Simulation summary

crystal & symmetry & case & theory & volume [Å³ per atom] & measured \\
\hline
BrF₄NSn₂ & Pmmm & - & DFT (PBE) & 22.4 & - \\
wurtzite aluminum arsenide & - & - & MACE-MPA-0 (machine-learned potential) & 23.5 & AlAs (F-43m): volume = 22.67 Å³/atom (diffraction) \\
MoTiV₄ & F-43m & ε_[001] = +0.8%, uniaxial & DFT (PBEsol) & 14.1 & - \\
stannite-type CZTSe & - & +1.5% biaxial strain parallel to (100) & DFT (PBEsol) & 22.9 & unstrained Cu2ZnSnSe4 (I-42m): volume = 22.93 Å³/atom (diffraction) \\